{"compound": "monoclinic HfTa₂Pt₂S₁₀", "space_group": "C2/m", "method": "r2SCAN+D3(BJ)", "enthalpy of formation [eV per atom]": -1.02}
{"compound": "cubic In₂Ge₂O₇", "system": "-1.2% uniaxial strain along [110]", "observed": "unstrained In2Ge2O7 (C2/m): volume 12.54 Å³/atom (diffraction)", "method": "PET-OMat-S (machine-learned potential)", "cell volume per atom [Å³ per atom]": 10.9}
{"compound": "rhombohedral Sr₃Bi₂S₆", "space_group": "R3̄m", "method": "MACE-MPA-0+D3(BJ) (machine-learned potential)", "incompressibility [GPa]": 37}
{"compound": "rhombohedral Hg₈SeTe₇", "space_group": "R3m", "system": "on the lattice of Cd8SeTe7", "method": "r²SCAN", "average nearest-neighbor distance ⟨dNN⟩ [Å]": 2.805, "mean Hg-site bond distance (CN = 4) [Å]": 2.818}
{"compound": "tetragonal LaCu₂Ga₂", "space_group": "P4/nmm", "method": "r²SCAN", "lowest ω_opt(Γ) (< 0 if imaginary) [cm⁻¹]": 43.41}
{"compound": "CoNiAl2", "space_group": "Fm-3m", "method": "r²SCAN", "remark": "doubtful", "Fermi-surface average of vF [10⁵ m/s]": 8.620}
{"compound": "tetragonal Fe₃GaCd₂", "space_group": "P4/mmm", "system": "on the lattice of Fe3GaAl2", "method": "LDA", "largest local magnetic moment (spin contribution) [Bohr magnetons]": 1.732, "μ_orb of the most magnetic element [Bohr magnetons]": 0.048}
{"compound": "triclinic C₃₀H₃₂N₂O₂", "space_group": "P1̄", "method": "r2SCAN+D3(BJ)", "unit-cell parameter a [Å]": 7.383, "c-axis lattice parameter [Å]": 9.870, "D_calc [g/cc]": 1.352, "average nearest-neighbor distance ⟨dNN⟩ [Å]": 1.150, "minimum first-shell coordination distance d_min of H [Å]": 1.080, "longest H bond length in the first coordination shell [Å]": 1.096}
{"compound": "cubic Ti₆Al₂C", "space_group": "Fm3̄m", "method": "r²SCAN", "unit-cell parameter a [Å]": 8.233, "D_calc [g/cc]": 4.203, "average nearest-neighbor distance ⟨dNN⟩ [Å]": 2.280}
{"compound": "D03 Cu₃Sn", "system": "at 12 GPa", "observed": "Cu3Sn (Cmcm) at ambient pressure: volume 14.29 Å³/atom (293 K, diffraction)", "method": "PBEsol", "cell volume per atom [Å³ per atom]": 12.9}
{"compound": "tetragonal BeCu₂HfTe₄", "space_group": "I4̄", "method": "PET-MAD-S 1.6 (machine-learned potential)", "lowest ω_opt(Γ) (< 0 if imaginary) [cm⁻¹]": 43.43}
{"compound": "triclinic C₁₀H₁₂P₂O₄", "space_group": "P1̄", "method": "TASK", "conduction-band effective mass [mₑ]": 2.00}